| formula | symmetry | system | functional | remark | result | experimental value |
|---|---|---|---|---|---|---|
| Zr4FePd | P4/mmm | - | r2SCAN | - | lowest optical phonon at the zone centre (negative if imaginary) 50.28 cm⁻¹ | - |
| alpha-cristobalite SiO₂ | P4₁2₁2, no. 92 | +3% uniaxial strain along [001], other dimensions held | r2SCAN | - | energy relative to the unstrained cell 1.896 meV/atom; uniaxial stress, positive in tension 1.390 GPa | - |
| hexagonal InLaO₃ | P6₃/mmc, no. 194 | -2.4% biaxial strain in the (0001) plane | HSE06 | - | volume 15.3 Å³ per atom | unstrained InLaO3 (Pnma): volume = 13.97 Å³/atom (295 K, diffraction) |
| trigonal Lu₂La₄O₉ | P3̄m1, no. 164 | - | r²SCAN+D3(BJ)-ATM | doubtful | electron effective mass 1.57 electron masses | - |
| cubic BaSi₂ | P4₃32, no. 212 | +1.5% uniaxial strain along [001] | r2SCAN | - | volume 25.7 Å³ per atom | unstrained BaSi2 (P-3m1): volume = 25.20 Å³/atom (diffraction) |
| LaNiO4 | P-1 | +1% uniaxial strain along [001] | PBEsol+SOC | - | density of states within about 0.2 eV of the Fermi level 0.528 states/eV per atom; largest spin moment on one atom 0.505 μB; largest orbital moment on one atom, in size 0.075 μB | - |
| tetragonal Ba₂HFCl₂ | P4̄m2, no. 115 | - | SevenNet-l3i5+D3(BJ) (machine-learned potential) | - | bulk modulus 39 GPa | - |
| trigonal SnBeSSe | P3m1, no. 156 | - | PBEsol | - | lowest optical phonon at the zone centre (negative if imaginary) 51.66 cm⁻¹ | - |
| rhombohedral NbB₂ | R3̄m, no. 166 | - | PBEsol | - | density of states within about 0.2 eV of the Fermi level 0.535 states/eV per atom; mean Fermi velocity 4.660 10⁵ m/s; shear modulus (Hill average) 142.1 GPa; Young's modulus (Hill average) 356.9 GPa; elastic constant C11 368.5 GPa; elastic constant C12 187.3 GPa | NbB2 (ε, AlB2 type, P6/mmm): Young's modulus = 637 GPa |
| orthorhombic ordered Pd₂Ag₂Al₀.₅Ga₀.₅ | Cmmm, no. 65 | - | LDA | doubtful: it includes the strain energy of another functional's geometry | formation energy -0.43 eV per atom | - |
| tetragonal Al₂CaS₄ | I422, no. 97 | - | PET-MAD-S 1.6 (machine-learned potential) | - | formation energy -1.63 eV per atom | - |
| In4GaN4Sb | R3m | - | r2SCAN | without LO-TO splitting | highest zone-center phonon 683 cm⁻¹ | - |
| Ti4ZnInN2 | P-6m2 | - | PBEsol+DMFT | - | largest lasting moment of a d shell in the paramagnet 0.116 μB; largest instantaneous moment of a d shell 1.576 μB; mass enhancement of the quasiparticles 1.202 | - |
| ScAuZnAl | F-43m | - | HSE06 | - | lowest optical phonon at the zone centre (negative if imaginary) 104.1 cm⁻¹ | - |
| LiNb3O8 | Cm | - | HSE06+BSE | - | binding energy of the lowest direct exciton 0.835 eV; refractive index at 589 nm with excitons 2.238 | - |
| monoclinic Ta₄Ti₂N₃ | Cm, no. 8 | - | LDA | - | density of states within about 0.2 eV of the Fermi level 0.332 states/eV per atom | - |
| hexagonal NiAlP | P6̄m2, no. 187 | on the lattice of MgNiP | WC | - | calculated band gap 0.00 eV | - |
| rhombohedral SbGaF₆ | R3̄, no. 148 | - | HSE06 | - | calculated band gap 4.98 eV | - |
| Ba2AgAuO4 | C2/m | +1.12% shear strain between [100] and [001] | AM05 | - | calculated band gap 0.75 eV | - |
| KCu3S2 | P-3m1 | - | HSE06 | - | calculated band gap 2.38 eV | KCu3S2 (C2/m): band gap = 1.46 eV (powder, UV-vis absorption) |
| hexagonal ZnPt₃ | P6̄m2, no. 187 | - | PBEsol+SOC | - | density of states within about 0.2 eV of the Fermi level 0.805 states/eV per atom | - |
| rhombohedral NbLa₂NaO₆ | R3, no. 146 | - | HSE06 | - | calculated band gap 5.34 eV | - |
| tetragonal Zn₄AgInLa₆ | I4/mmm, no. 139 | +1.2% uniaxial strain along [001] | HSE06 | - | density of states within about 0.4 eV of the Fermi level 0.809 states/eV per atom | - |
| RbScIn2Cl6 | R3 | - | HSE06 | - | volume 33.8 Å³ per atom | - |
| tetragonal CdLiCsTe₂ | I4̄m2, no. 119 | - | PET-OMat-S (machine-learned potential) | without LO-TO splitting | highest zone-center phonon 258 cm⁻¹ | - |
| rhombohedral In₂LaNaCl₆ | R3, no. 146 | - | PET-MAD-S 1.6 (machine-learned potential) | without LO-TO splitting | highest zone-center phonon 251 cm⁻¹ | - |
| K2CdBr2Cl2 | C2/m | - | PET-OMAD-S (machine-learned potential) | - | formation energy -1.54 eV per atom | - |
| orthorhombic Ir₅Ta₃ | Amm2, no. 38 | at 12 GPa | PBEsol | without LO-TO splitting | highest zone-center phonon 229 cm⁻¹ | - |
| alpha-As2Te3 | C2/m | +2% biaxial strain in the (001) plane, other dimensions held | rVV10 | - | lowest optical phonon at the zone centre (negative if imaginary) 36.48 cm⁻¹ | - |
| orthorhombic NiPdB₂ | Pmn2₁, no. 31 | - | PET-OMat-S (machine-learned potential) | without LO-TO splitting | highest zone-center phonon 749 cm⁻¹ | - |
| tetragonal ZrCdAg₂S₄ | I4̄2m, no. 121 | -0.5% biaxial strain in the (100) plane | r2SCAN | - | lowest optical phonon at the zone centre (negative if imaginary) 36.07 cm⁻¹ | - |
| double perovskite TaLa₂LiO₆ | - | - | LDA | doubtful: it includes the strain energy of another functional's geometry | formation energy -3.50 eV per atom | - |